Calculated properties

CuFeS2 [I-42d]; DFT-HSE06; calculated least direct gap: 1.71 eV [observed: CuFeS2 (I-42d): smallest direct gap = 0.76 eV (film, spectroscopic ellipsometry)]
LaSm2Th4N7 [P1]; DFT-r2SCAN; width of the clear window above the lowest plasmon: 0.47 eV; width of the hyperbolic range of photon energy: 0.00 eV; chroma C*: 55; lightness L*: 41; redness a*: 55; yellowness b*: -4
CuPdO3 [C2/m]; r2SCAN+U; bulk modulus: 189 GPa
Sr2LaNb4SbO8 [P21/m]; DFT-r2SCAN; shear modulus: 53 GPa; Young's modulus: 140 GPa
(SF3)(BF4) [Pnma], (011) slab; r2SCAN+rVV10 (remark: perhaps lowered by a distortion); surface energy: 0.11 J/m2
InSbS3 [Pnma]; HSEsol; magnetic moment: 0.00 μB/atom
CaMg2 [Fd-3m]; r2SCAN, at 300 K with vibrations; volume at 300 K with vibrations by r2SCAN: 28.87 Å³ per atom [observed: CaMg2 (P63/mmc): volume = 28.74 Å³/atom (293 K, diffraction)]
YTiRuO6 [C2/m]; DFT-HSE06; electronic permittivity: 5.32; lowest optical vibration at Γ: 50 cm⁻¹; highest vibration at Γ, with the longitudinal shift: 760 cm⁻¹; static birefringence: 2.34; lowest polar vibration: 146 cm⁻¹
ZnBe3Se4 [P-43m], temperature: 300; DFT-r2SCAN; lattice thermal conductivity along c at 300 K by the Boltzmann equation in r2SCAN: 28.09 W/(m K)
Ag6SiO4(SO4) [I4_1/amd]; DFT-HSE06; calculated least direct gap: 0.90 eV
Sc2TeS [P6_3/mmc]; DFT-r2SCAN; density: 4.92 g/cm³; energy above competing phases: -25 meV/atom; cohesive energy: 5.07 eV/atom; states at Fermi level: 0.31 per eV per atom
Mg2Ta2V2O9 [P-3c1], temperature: 300; DFT-r2SCAN; share of the heat-carrying phonons' scattering that is by four-phonon collisions at 300 K by the Boltzmann equation in r2SCAN: 4.9 %; free path beyond which half of the heat is carried at 300 K by the Boltzmann equation in r2SCAN: 92.1 nm
Sr3Pd2O5 [Immm]; r2SCAN+rVV10; volume: 14.5 Å³/atom
CaTi2NbIn2 [P4/mmm]; DFT-r2SCAN; magnetic moment: 0.00 μB/atom
PdH [R3m], spin-orbit: if heavy; isotropic Eliashberg theory in r2SCAN; superconducting temperature by isotropic Eliashberg theory: 1.8 K [observed: PdH (NaCl type, Fm-3m): superconducting temperature = 9 K]
Ga2GeAs2 [R3m]; r2SCAN+rVV10; density: 5.33 g/cm³; cohesive energy: 3.58 eV/atom